Calculated properties

Mn2Fe3Co3 (space group Pmm2); DFT-PBEsol (remark: doubtful); E_f -0.01 eV atom⁻¹
K2BaMgP2O8 (space group P-3m1); DFT-PBEsol; atomic volume 13.1 Å³/atom
Co3Fe (space group Pm-3m); revPBE; density of states N(E) averaged over approximately EF ± 0.2 eV 1.008 states/eV per atom; spin polarization near the Fermi level -68.70 %; largest local spin magnetic moment μ_spin 2.602 μB
Al3As2Sb (space group P3m1); SCAN (remark: without LO-TO splitting); maximum zone-center phonon frequency (no LO-TO splitting) 382 cm⁻¹
yavapaiite-type BaMoP2O8; DFT-PBEsol (remark: doubtful); density of states N(E) averaged over approximately EF ± 0.4 eV 0.244 states/eV per atom; spin polarization near the Fermi level 99.21 %; largest local spin magnetic moment μ_spin 1.665 μB [measured: ordered moment = 1.42 μB (for Mo, with a calculated covalent form factor, at 1.5 K, by neutron diffraction, on a powder)]
Ga2SeS (space group P63mc), -0.75% biaxial strain in the (0001) plane; PBE+D3(BJ); static dielectric constant ε0 9.4
RuNiAl2 (space group P4/mmm), +1.6% axial strain in the [001] direction; DFT (r2SCAN); atomic volume 12.7 Å³/atom
TaW2N3 (space group Amm2), biaxial ε∥ = +3%, (100) plane; DFT-PBEsol; density of states N(E) averaged over approximately EF ± 0.2 eV 0.484 states/eV per atom; E_strained − E_unstrained 39.27 meV atom⁻¹; average in-plane normal stress (+ tensile, − compressive) 19.16 GPa
YSc3InN5 (space group Cm), biaxial ε∥ = -0.5%, (010) plane; DFT-PBEsol; theoretical minimum direct band gap 1.224 eV
Zn2GeSiN4 (space group Pc), biaxial ε∥ = -1.5%, (010) plane; revPBE+D3(BJ); average electron effective mass 0.28 m0
BaAg2Pb (space group R-3m); DFT-PBEsol; volumetric mass density 8.077 g/cm3; average distance from each atom to its closest neighbor 3.011 Å; length of lattice vector a 4.912 Å; unit-cell edge length c 16.54 Å; Pb-site bond length averaged over the 6 nearest neighbours 2.898 Å
MgAuP (space group P-62m); PET-OMat-S (machine-learned potential); lowest Γ-point phonon frequency excluding acoustic modes (imaginary reported as negative) -70.67 cm⁻¹
WO3 (tungsten trioxide) (space group Cmcm); DFT (r2SCAN); theoretical Eg 1.08 eV [measured: WO3 (P21/c): band gap = 2.72 eV]
W3MoSe8 (space group Pmm2), biaxial ε∥ = +4.5%, (010) plane; GFN1-xTB (tight binding); atomic volume 20.5 Å³/atom
MgTiO3 (space group I4/mcm); hybrid DFT (HSE06); theoretical minimum direct band gap 3.762 eV [measured: MgTiO3 (R-3): band gap = 3.7 eV (298 K)]
ZrTaSi (space group Pnma); SCAN; density of states N(E) averaged over approximately EF ± 0.4 eV 0.506 states/eV per atom